According to v2-sregTM, the (110) surface of NbCo3Al2 (P4/mmm) (7.8 Å film) has a density of states within about 0.2 eV of the Fermi level of 0.931 states/eV per atom.
At the r2SCAN+SOC level, a neutral magnesium monovacancy in tetragonal Mg-Sc-Ir-Ga compound MgScIr4Ga2 (No. 123) (32-atom simulation cell) shows a density of states within about 0.4 eV of the Fermi level of 0.316 states/eV per atom.
At the DFT (r2SCAN) level, a lead-for-silicon substitution in A15 Mo3Si (sublattice concentration 1/8) (remark: doubtful) shows a substitution energy of 3.3 eV.
According to HSE06+D3(BJ), Sb substituting for S (site 2 of 2) in Hf2TaS4Se2 (P-3m1) (1 in 16) has a density of states within about 0.4 eV of the Fermi level of 0.216 states/eV per atom.
According to DFT (r2SCAN), tetragonal Mn-Co-Ga compound MnCo5Ga2 (No. 139) has a net magnetic moment of 1.3 μB/atom.
At the DFT-LDA level, the (100) surface of LaRu2Ge2 (I4/mmm) (4.3 Å film) shows a calculated band gap of 0.0 eV.
At the TM level, tetragonal Zr-In-Al-Ga compound Zr6In4AlGa (No. 139) shows a volume of 21 Å³/atom.
According to DFT (PBEsol), monoclinic Ta-Nb compound Ta6Nb (No. 12) has a volume of 18 Å³/atom.
At the hybrid DFT (HSE06) level, the orthorhombic Hf-Pd-Ga compound HfPdGa2 (100) surface (No. 62) (d_slab = 6.5 Å) (remark: doubtful) shows a work function of 4.4 eV.
According to DFT (r2SCAN), AuSn3Te4 (R3m) has a density of states within about 0.4 eV of the Fermi level of 0.361 states/eV per atom.
According to DFT (r2SCAN), the trigonal PtRbO6I (11-20) surface (No. 149) (d_slab = 5.2 Å) has a calculated band gap of 1.5 eV.
According to PET-OMAD-S (machine-learned potential), the (100) surface of YIrZn (Cmcm) (4.1 Å film) has a surface energy of 1.5 J/m2.
According to DFT-LDA, a neutral Pt vacancy in BaPtGa3 (I4mm) (25-atom cell, from the pure elements) (remark: doubtful: it includes the strain energy of another functional's geometry) has a formation energy of 2.2 eV.
According to optB88-vdW, Y2Sc4Sn3O2 (I4/mmm) (remark: doubtful: it includes the strain energy of another functional's geometry) has a formation energy of -1.7 eV/atom.
According to HISS+SOC, monoclinic Au8Pd8PtRuBa6 (No. 3) has a calculated band gap of 0.0 eV.
At the WC level, a thallium-for-cadmium substitution (next to 4 Se) in monoclinic Zn2Cd2Se3Te (No. 6) (dopant: Tl, 25%) shows a calculated gap between filled and empty levels of 0.000 eV.
According to DFT (PBEsol), a chromium-for-manganese substitution in a sheet of vanadium manganese telluride VMn3Te8 (sublattice concentration 1/9) has a work function of 4.6 eV.
According to hybrid DFT (HSE06), the orthorhombic rubidium niobium sulfide RbNbS3 (010) surface (No. 36) (d_slab = 6.1 Å) has a calculated band gap of 0.9 eV.
According to hybrid DFT (HSE06), tetragonal Co-Pt-Ni compound CoPtNi2 (No. 119) has a calculated band gap of 0.0 eV.
According to LC-ωPBE, a neutral aluminum monovacancy in cubic titanium aluminum oxide Ti6Al2O (No. 225) (36-atom simulation cell) has a calculated gap between filled and empty levels of 0.000 eV and a largest spin moment on one atom of 0.738 μB.
According to hybrid DFT (HSE06), the orthorhombic lanthanum zinc gallium germanide LaZn2GaGe (010) surface (No. 44) (d_slab = 4.3 Å) has a work function of 4.2 eV.
At the DFT (PBEsol) level, the monoclinic Ca-Pd-Sn compound Ca3Pd2Sn3 (010) surface (No. 12) (d_slab = 9.2 Å) shows a calculated band gap of 0.0 eV.
According to optB88-vdW, Hf substituting for Y (8-fold site) in Y10Ga3As3 (P-62m) (5% Hf) has a density of states within about 0.4 eV of the Fermi level of 0.783 states/eV per atom.
According to hybrid DFT (HSE06), BaSr2AlO (P4/mmm) (remark: doubtful: the cell and its end members may not have kept one structure) has an energy of mixing from Ba3AlO and Sr3AlO in the Pm-3m structure of 16.54 meV/atom.
According to vdW-DF2, HfTaNbWC4 (Cm) has a density of states within about 0.4 eV of the Fermi level of 0.353 states/eV per atom and an energy of mixing from HfNb2WC4 and HfTa2WC4 in the Cm structure of -1.164 meV/atom.
At the r2SCAN+D3(BJ)-ATM level, a germanium-for-titanium substitution in hexagonal TiZnO3 (sublattice concentration 1/8) shows a substitution energy of 4.8 eV.
According to DFT (r2SCAN), the monoclinic strontium phosphide SrP2 (001) surface (No. 14) (d_slab = 5.9 Å) has a calculated smallest direct gap of 0.664 eV. As measured, bulk SrP2 (P21/c) has a smallest direct gap of 1.5 eV (UV-vis spectroscopy).
According to hybrid DFT (HSE06), the tetragonal Ta-Cr compound Ta3Cr (110) surface (No. 123) (d_slab = 4.5 Å) has a work function of 4.6 eV.
At the DFT (r2SCAN) level, the monoclinic niobium titanium carbide Nb5TiC6 (010) surface (No. 12) (d_slab = 4.7 Å) shows a work function of 3.9 eV.
At the DFT (PBEsol) level, the Cu3Au-type Ir3Ta (311) surface (d_slab = 4.7 Å) shows a calculated band gap of 0.0 eV.
At the r2SCAN+rVV10 level, Ni substituting for Ag in Mg4Pt2Ag (R-3m) (1 in 4) shows a substitution energy of 0.4 eV.
At the optPBE-vdW level, neutral cobalt on the silicon site (6-fold site) in orthorhombic hafnium cobalt silicide Hf3Co4Si4 (No. 71) (33-atom simulation cell) shows a density of states within about 0.4 eV of the Fermi level of 0.752 states/eV per atom.